## alpha-NaOH (space group Cmcm), +1.5% biaxial strain in the (001) plane
PBEsol results
atomic volume: 10.7 A^3/atom
lab value: unstrained NaOH (P21/m): volume = 10.98 Å³/atom (diffraction)

## ordered Cd$_{0.5}$Hg$_{0.5}$Te (space group P3m1, trigonal)
PBE results
atomic volume: 36.4 A^3/atom

## CoAg (space group P$\bar{6}$m2, hexagonal), ferromagnetic (0001) planes stacked antiferromagnetically
revPBE results
atomic volume: 15.0 A^3/atom

## Fe$_{3}$Ni$_{2}$In$_{8}$ (space group I$\bar{4}$2m, tetragonal)
PBE results
atomic volume: 19.1 A^3/atom

## ZrTiS4 (space group R-3m)
PET-MAD-S 1.6 (machine-learned potential) results
atomic volume: 18.1 A^3/atom

## Ni2InSb (space group Pmm2), at 4 GPa
PET-OMAD-S (machine-learned potential) results
atomic volume: 15.8 A^3/atom

## ordered Ga$_{0.25}$Al$_{0.75}$ (space group C2/m, monoclinic)
PET-OMAD-S (machine-learned potential) results
atomic volume: 16.4 A^3/atom

## Pb$_{2}$HfSnO$_{6}$ (space group I4mm, tetragonal), under an applied pressure of 4 GPa
AM05 results
atomic volume: 13.7 A^3/atom

## La$_{2}$MnFeO$_{6}$ (space group P4/mmm, tetragonal)
PBE results
atomic volume: 11.7 A^3/atom

## ordered Mg$_{0.2}$Zn$_{0.8}$S$_{0.8}$Se$_{0.2}$ (space group R3m, rhombohedral), -1.2% (0001) biaxial strain
PBEsol results
atomic volume: 20.2 A^3/atom

## ordered Na$_{0.5}$Li$_{0.5}$AgIn$_{2}$S$_{4}$ (space group C2, monoclinic)
CHGNet 0.3.0+D3(BJ) (machine-learned potential) results
atomic volume: 24.0 A^3/atom

## B1 YSe
rSCAN results
atomic volume: 23.8 A^3/atom
lab value: volume = 23.19 Å³/atom (diffraction)

## AuV$_{3}$O$_{8}$ (space group P2$_{1}$/m, monoclinic)
PBE+U results
atomic volume: 13.1 A^3/atom

## Cs$_{4}$BaBr$_{6}$ (space group R$\bar{3}$c, rhombohedral)
PET-MAD-S 1.6 (machine-learned potential) results
atomic volume: 45.7 A^3/atom

## ordered Mg$_{0.5}$Cd$_{0.5}$SnO$_{3}$ (space group R3, rhombohedral), +2% (0001) biaxial strain
PBE results
atomic volume: 12.9 A^3/atom

## LaY2 (space group P-6m2)
PBE results
atomic volume: 34.3 A^3/atom

## Cd$_{7}$S$_{2}$Se$_{5}$ (space group R$\bar{3}$m, rhombohedral)
MACE-MPA-0 (machine-learned potential) results
atomic volume: 22.9 A^3/atom

## CdAl2SnO6 (space group P-3m1), +1.5% biaxial strain in the (0001) plane
MACE-MPA-0+D3(BJ) (machine-learned potential) results
atomic volume: 11.6 A^3/atom

## Au$_{3}$In$_{2}$Sb (space group C2/m, monoclinic)
PET-OMAD-S (machine-learned potential) results
atomic volume: 20.9 A^3/atom

## HfMoN2 (space group Pmmn)
PBEsol results
atomic volume: 10.5 A^3/atom

## ScGaO3 (space group R-3)
LDA results
atomic volume: 10.3 A^3/atom

## La$_{2}$CoAlO$_{6}$ (space group P4/mmm, tetragonal), -1% (100) biaxial strain
PBE results
atomic volume: 11.0 A^3/atom

## Pb2SeTe (space group R-3m)
PET-MAD-S 1.6 (machine-learned potential) results
atomic volume: 32.4 A^3/atom

## PdCo3 (space group P-6m2)
PBE results
atomic volume: 12.2 A^3/atom